Calculated properties

SnSiS4 (C2) by PBE+D3 (remark: doubtful) → directional harmonic mean hole mass ⟨1/mh*⟩⁻¹ 1.472 m0
Hf2VPtSi4 (Pm), -1% uniaxial strain along [100] by DFT-PBEsol → average DOS within approximately ±0.2 eV of the Fermi level 0.524 states/eV per atom
Cs2BaSnI6 (#83) by PBE+D3(BJ) → calculated electronic band gap 1.55 eV
MgFeO2 (P4/mmm) by DFT-PBEsol → mean atomic volume 9.9 Å^3/atom
In3Sn (I4/mmm) by DFT-PBEsol → calculated electronic band gap 0.00 eV
VNbCP (P-6m2), -2.4% biaxial strain in the (10-10) plane, other dimensions held by DFT-PBEsol → avg. NN distance rNN 2.168 Å, minimum distance from C to its nearest neighbors 2.038 Å, longest C–X distance (X = first-shell neighbor) 2.183 Å
CrOCl (#13) by hybrid DFT (HSE06) → calculated electronic band gap 4.19 eV; vs measured: CrOCl (Pmmn): band gap = 2.8 eV
O3-KCrS2, spins alternating (10-11) planes by DFT (r2SCAN) → mean atomic volume 20.3 Å^3/atom; vs measured: KCrS2 (R-3m): volume = 19.99 Å³/atom (diffraction)
Cd5S4Se (#44), -1.2% uniaxial strain along [001] by DFT-PBEsol → a-axis lattice constant 4.182 Å, cell parameter along the b axis 20.92 Å, c lattice constant 5.808 Å, crystallographic density Dx 5.029 g/cm³, avg. NN distance rNN 2.533 Å, minimum distance from Se to its nearest neighbors 2.616 Å
CoNi2Cu (R3m), +1.2% uniaxial strain along [11-20] by DFT-PBEsol → net magnetic moment μ 0.70 μB per atom
SnHfO4 (P-421m) by PET-OMAD-S (machine-learned potential) → mean atomic volume 12.3 Å^3/atom
CuH (#186) by DFT-PBEsol → mean atomic volume 7.7 Å^3/atom; vs measured: volume = 8.36 Å³/atom (diffraction)